DFT results

L1₁-ordered PtCu, (11-20) face, 9.5 Å slab / PBE / vacuum work function 4.80 eV
Cs (space group Fm-3m), (110) surface, 10.7 Å film / PBE+D3(BJ) / vacuum work function 1.95 eV [experiment: Cs (bcc, Im-3m): work function = 2.18 eV (single crystal, (110) face)]
MgSb2 (space group #11), (010) face, 8.1 Å slab / PBE / vacuum work function 4.25 eV
phi-AgIn2 (space group I4/mcm), (101) surface, 6.6 Å film / r²SCAN / vacuum work function 4.06 eV
Mg2Sn, (111) slab, around 12 angstroms thick, outermost magnesium swapped out for mercury / r²SCAN / vacuum work function 4.14 eV
D022 TiAl3, (100) face, 5.7 Å slab / PBEsol / vacuum work function 4.42 eV
Ta2NbC3 (space group #71), (001) face, 9.5 Å slab / PBE / vacuum work function 4.02 eV
ZrTaC2 (space group P4/mmm), (110) surface, 6.9 Å film / PBE / vacuum work function 3.30 eV
TiSi, (010) slab, around 10 angstroms thick, outermost titanium swapped out for zirconium / PBE / vacuum work function 3.23 eV
SrPtIn2 (space group #63), (001) face, 4.0 Å slab / PBEsol / vacuum work function 3.45 eV
Ni2CuSn (space group #40), (100) face, 8.5 Å slab / PBE / vacuum work function 4.47 eV
tetragonal WSi2, (001) face, 3.9 Å slab / PBE / vacuum work function 4.48 eV [experiment: WSi2 (I4/mmm): work function = 4.62 eV]
LiIrGa2 (space group #225), (110) face, 6.4 Å slab / PBEsol / vacuum work function 4.42 eV
3R-Nb2CS2, two-dimensional structure, N = 2 layers / r²SCAN+D3(BJ) (remark: doubtful) / vacuum work function 5.73 eV
Y2BiO2 (space group #139), (100) face, 9.7 Å slab / r²SCAN / vacuum work function 2.88 eV
LaFeSi (space group #129), (100) face, 10.1 Å slab / PBEsol (remark: doubtful) / vacuum work function 3.23 eV [experiment: LaFeSi (P4/nmm): work function = 3.2 eV (powder)]
rock-salt HfC, (110) face, 9.7 Å slab / LDA / vacuum work function 3.83 eV [experiment: HfC (Fm-3m): work function = 3.3 eV (approximate value)]
WMoTe4 (space group #31), two-dimensional structure, 1 layer thick / r²SCAN+rVV10 / vacuum work function 4.66 eV
GaAs (space group #166), (0001) face, 13.3 Å slab / PBEsol / vacuum work function 4.08 eV [experiment: GaAs (zincblende, F-43m): work function = 4.71 eV]
bcc Mo, (110) face, 6.7 Å slab / PBEsol / vacuum work function 4.78 eV [experiment: work function = 4.95 eV ((110) face)]
Ni2GeSi (space group #25), (110) face, 6.9 Å slab / PBE / vacuum work function 4.69 eV
RuNiGe2 (space group #123), (110) face, 6.4 Å slab / PBEsol / vacuum work function 4.66 eV
Bi2Sb2SeTe5, I substituting for Te (I_Te) (next to 1 Bi and 2 Sb) in a sheet, 20% I substitution / LDA (remark: doubtful) / vacuum work function 4.43 eV
WTiO4 (space group #119), (100) face, 7.7 Å slab / WC / vacuum work function 3.80 eV
CoPt, (001) slab, ≈9-Å-thick layer, film plane {311} in the underlying cubic frame, outermost Pt exchanged for Ir / LDA / vacuum work function 5.09 eV
TaNbC2 (space group P-6m2), (11-20) surface, 5.5 Å film / PBE / vacuum work function 3.85 eV
PtPdSi2 (space group #31), (100) face, 7.1 Å slab / PBEsol / vacuum work function 4.89 eV
rock-salt HfN (space group #225), (001) face, 18.0 Å slab / PBEsol / vacuum work function 2.31 eV [experiment: HfN (Fm-3m): work function = 3.7 eV]
Li, (110) slab, around 11 angstroms thick, outermost lithium swapped out for cadmium / PBE / vacuum work function 3.84 eV
TiMoN2 (space group #164), (10-10) face, 7.4 Å slab / PBE / vacuum work function 4.22 eV
MnCo2 (space group #164), (0001) face, 17.8 Å slab / PBE (remark: doubtful) / vacuum work function 4.80 eV
ZrTaCN (space group P3m1), (11-20) surface, 7.9 Å film / PBE / vacuum work function 3.69 eV